TiMo (space group Pm-3m) / rSCAN / D(E) averaged from about 0.2 eV below to about 0.2 eV above E_F: 1.731 states/eV per atom / ⟨v_F⟩: 4.256 10⁵ m/s
HfVSiGe (space group Pmm2), +3.6% (001) biaxial strain / WC / D(E) averaged from about 0.2 eV below to about 0.2 eV above E_F: 0.500 states/eV per atom
RuPI (space group P-6m2) / optB88-vdW / D(E) averaged from about 0.2 eV below to about 0.2 eV above E_F: 1.346 states/eV per atom
B2NSb (space group P3m1) / LDA / D(E) averaged from about 0.2 eV below to about 0.2 eV above E_F: 0.228 states/eV per atom / ⟨v_F⟩: 4.192 10⁵ m/s
PtV2P2Br2 (space group C2/m) / WC / D(E) averaged from about 0.2 eV below to about 0.2 eV above E_F: 0.517 states/eV per atom
Si3C2Sn (space group P3m1), at a pressure of 8 GPa / LDA (remark: doubtful: the k-mesh, or the interpolation on it, may be too coarse) / D(E) averaged from about 0.2 eV below to about 0.2 eV above E_F: 0.290 states/eV per atom
Ga2TeS (space group P4/mmm), at a pressure of 4 GPa / AM05 / D(E) averaged from about 0.2 eV below to about 0.2 eV above E_F: 0.302 states/eV per atom / ⟨v_F⟩: 9.734 10⁵ m/s
MnCoPd2 (space group Pmmm), +0.5% uniaxial strain along [001] / AM05 / D(E) averaged from about 0.2 eV below to about 0.2 eV above E_F: 0.871 states/eV per atom / ⟨v_F⟩: 2.923 10⁵ m/s / near-E_F spin polarization: -59.29 % / largest local spin magnetic moment μ_spin: 3.562 μB / energy difference ΔE with respect to the unstrained lattice: 0.266 meV per atom / uniaxial stress σ (positive in tension): 1.262 GPa
RuCoNiSi6 (space group P3m1), +1% uniaxial strain along [11-20] / GGA-PBE / D(E) averaged from about 0.2 eV below to about 0.2 eV above E_F: 0.372 states/eV per atom / energy difference ΔE with respect to the unstrained lattice: 0.553 meV per atom / uniaxial stress σ (positive in tension): 1.420 GPa
Zn4SSe3 (space group Pmm2) / rev-vdW-DF2 (remark: doubtful: the average over energy may be far from the value at the Fermi level itself, and can even change the other way) / D(E) averaged from about 0.2 eV below to about 0.2 eV above E_F: 0.172 states/eV per atom
Sc3CoC4 (space group Immm) / GGA-PBEsol / D(E) averaged from about 0.2 eV below to about 0.2 eV above E_F: 0.394 states/eV per atom
NiCu2Al (space group P2/m), +2.4% biaxial strain in the (010) plane / GGA-PBEsol / D(E) averaged from about 0.2 eV below to about 0.2 eV above E_F: 0.444 states/eV per atom / ⟨v_F⟩: 5.368 10⁵ m/s / energy difference ΔE with respect to the unstrained lattice: 9.123 meV per atom / average of the two in-plane principal stresses (tension taken as positive): 5.327 GPa
SrPdO2 (space group P4/mmm), under biaxial strain of +2% in the (100) plane, other dimensions fixed / AM05 / D(E) averaged from about 0.2 eV below to about 0.2 eV above E_F: 0.570 states/eV per atom / ⟨v_F⟩: 2.484 10⁵ m/s
HfTi4C2N3 (space group R3m), +1% (0001) biaxial strain / r²SCAN / D(E) averaged from about 0.2 eV below to about 0.2 eV above E_F: 0.282 states/eV per atom / energy difference ΔE with respect to the unstrained lattice: 3.661 meV per atom / average of the two in-plane principal stresses (tension taken as positive): 5.895 GPa
KFe2BiAs (space group I4mm) / GGA-PBEsol / D(E) averaged from about 0.2 eV below to about 0.2 eV above E_F: 0.529 states/eV per atom / near-E_F spin polarization: 18.32 % / largest local spin magnetic moment μ_spin: 1.864 μB
TlSbPBr (space group R3m) / revPBE / D(E) averaged from about 0.2 eV below to about 0.2 eV above E_F: 0.110 states/eV per atom
In3Au (space group Fm-3m), using the In3Ga cell parameters / GGA-PBE / D(E) averaged from about 0.2 eV below to about 0.2 eV above E_F: 0.415 states/eV per atom
CoPt2RuSi4 (space group Pm), at a pressure of 6 GPa / LDA / D(E) averaged from about 0.2 eV below to about 0.2 eV above E_F: 0.302 states/eV per atom / largest local spin magnetic moment μ_spin: 0.002 μB
Ni / GGA-PBEsol / D(E) averaged from about 0.2 eV below to about 0.2 eV above E_F: 1.659 states/eV per atom / ⟨v_F⟩: 2.848 10⁵ m/s / near-E_F spin polarization: -79.52 % / Hill-averaged shear modulus G_H: 106.9 GPa / E_VRH: 277.2 GPa / C11: 315.9 GPa [experiment: shear modulus = 78.5 GPa (fcc), Young's modulus = 210 GPa (fcc), C11 = 261.2 GPa (0 K)]
rocksalt VC / r²SCAN / D(E) averaged from about 0.2 eV below to about 0.2 eV above E_F: 0.542 states/eV per atom / ⟨v_F⟩: 4.869 10⁵ m/s / Hill-averaged shear modulus G_H: 231.7 GPa / E_VRH: 560.5 GPa / C11: 669.4 GPa / C12: 147.9 GPa [experiment: shear modulus = 157 GPa (298 K), Young's modulus = 420 GPa]
RuIrGeSi (space group P4mm), -1% (001) biaxial strain / r²SCAN / D(E) averaged from about 0.2 eV below to about 0.2 eV above E_F: 0.367 states/eV per atom / ⟨v_F⟩: 6.127 10⁵ m/s / energy difference ΔE with respect to the unstrained lattice: 3.361 meV per atom / average of the two in-plane principal stresses (tension taken as positive): -4.182 GPa
Hf5C2N3 (space group R-3m), -1.5% biaxial strain in the (0001) plane / LDA / D(E) averaged from about 0.2 eV below to about 0.2 eV above E_F: 0.223 states/eV per atom
PdAgCuIn (space group P3m1) / r²SCAN / D(E) averaged from about 0.2 eV below to about 0.2 eV above E_F: 0.320 states/eV per atom / ⟨v_F⟩: 8.837 10⁵ m/s
CuScO2 (space group P3m1), using the CuGaO2 cell parameters / GGA-PBE (remark: doubtful) / D(E) averaged from about 0.2 eV below to about 0.2 eV above E_F: 0.196 states/eV per atom
TiSnSe4 (space group P2/m), -1% (100) biaxial strain / r2SCAN+D3(BJ) / D(E) averaged from about 0.2 eV below to about 0.2 eV above E_F: 0.230 states/eV per atom / energy difference ΔE with respect to the unstrained lattice: 1.735 meV per atom / average of the two in-plane principal stresses (tension taken as positive): -1.076 GPa
ReRu (space group R-3m) / GGA-PBE / D(E) averaged from about 0.2 eV below to about 0.2 eV above E_F: 1.014 states/eV per atom / relative energy vs. the P-3m1 polymorph: 84.22 meV per atom
InBAs2 (space group P3m1) / LDA / D(E) averaged from about 0.2 eV below to about 0.2 eV above E_F: 0.174 states/eV per atom / ⟨v_F⟩: 4.243 10⁵ m/s
BaZr3O6 (space group P4/mmm) / GGA-PBEsol / D(E) averaged from about 0.2 eV below to about 0.2 eV above E_F: 0.531 states/eV per atom
BaSrRu2O6 (space group Amm2), +2.4% axial strain in the [100] direction / GGA-PBE / D(E) averaged from about 0.2 eV below to about 0.2 eV above E_F: 0.656 states/eV per atom
MoGeSi (space group I4mm), +3% biaxial strain in the (001) plane, other dimensions held / LDA (remark: doubtful) / D(E) averaged from about 0.2 eV below to about 0.2 eV above E_F: 0.121 states/eV per atom
PtNi3Ga4 (space group R3) / GGA-PBE / D(E) averaged from about 0.2 eV below to about 0.2 eV above E_F: 0.327 states/eV per atom
NbTiV2Si4 (space group Pmmm), under biaxial strain of +2% in the (010) plane, other dimensions fixed / GGA-PBEsol / D(E) averaged from about 0.2 eV below to about 0.2 eV above E_F: 0.730 states/eV per atom / average of the two in-plane principal stresses (tension taken as positive): 8.295 GPa